DFT results

Formula & Space group & Case & Method & Remark & Result & measured \\
\hline
CS14 & R-3m & at 4.5 GPa & BEEF-vdW & - & calculated smallest direct gap 2.391 eV & - \\
RuYRbH6 & F-43m & using the KYRuH6 cell parameters & PBE0 & - & calculated smallest direct gap 4.431 eV & - \\
NaRbS & P4/nmm & uniaxially strained by -0.5% along [001] & HSE06@PBE & - & calculated smallest direct gap 3.550 eV & - \\
GaInSc2N4 & P3m1 & - & PBEsol & - & calculated smallest direct gap 1.414 eV & - \\
AlAuS2 & Ibam & - & DD-PBE0 & - & calculated smallest direct gap 2.521 eV & - \\
CaSrSi & P42/mmc & - & HSE06 & - & calculated smallest direct gap 0.630 eV & - \\
ZnSc2GeO6 & R3 & - & HSE06 & - & calculated smallest direct gap 5.311 eV & - \\
NaScS2 & R-3m & - & HSE06 & - & calculated smallest direct gap 2.294 eV & - \\
CdCu2SiSe2Te2 & Fmm2 & using the Cu2ZnSiSe2Te2 cell parameters & HSE06 & - & calculated smallest direct gap 1.319 eV & - \\
wurtz-stannite CdAg2SiS4 & - & - & r²SCAN+D4 & - & calculated smallest direct gap 1.553 eV & band gap 2.56 eV (powder, diffuse reflectance) \\
BeLiN & P21/c & - & DD-RSH-CAM & - & calculated smallest direct gap 5.132 eV & - \\
orthorhombic WO3 & Pbcn & +1% [100] uniaxial strain, lateral dimensions fixed & HSE06 & - & calculated smallest direct gap 2.806 eV; energy relative to the unstrained cell 0.434 meV/atom; uniaxial stress, positive in tension 1.486 GPa & unstrained WO3 (P21/c): smallest direct gap 3.5 eV (direct optical gap, photoelectrochemical) \\
scheelite-type HfSiO4 & - & +2.4% biaxial (110) strain at constant perpendicular cell length & HSE12s & - & calculated smallest direct gap 6.926 eV & - \\
InAlP2 & I-42d & -1.5% biaxial strain in the (001) plane & LDA & - & calculated smallest direct gap 1.642 eV & In0.5Al0.5P (zincblende random alloy, F-43m): smallest direct gap 2.6 eV (film, low-temperature optical absorption) \\
InAl3N2P2 & P3m1 & on the lattice of GaAl3N2P2 & r²SCAN+SOC & doubtful: the gap is so narrow that the bands may be crossed or inverted & calculated smallest direct gap 0.023 eV & - \\
B3As2Sb & P3m1 & -0.75% biaxial strain in the (10-10) plane & GW (G0W0 from r²SCAN) & - & calculated smallest direct gap 2.329 eV & - \\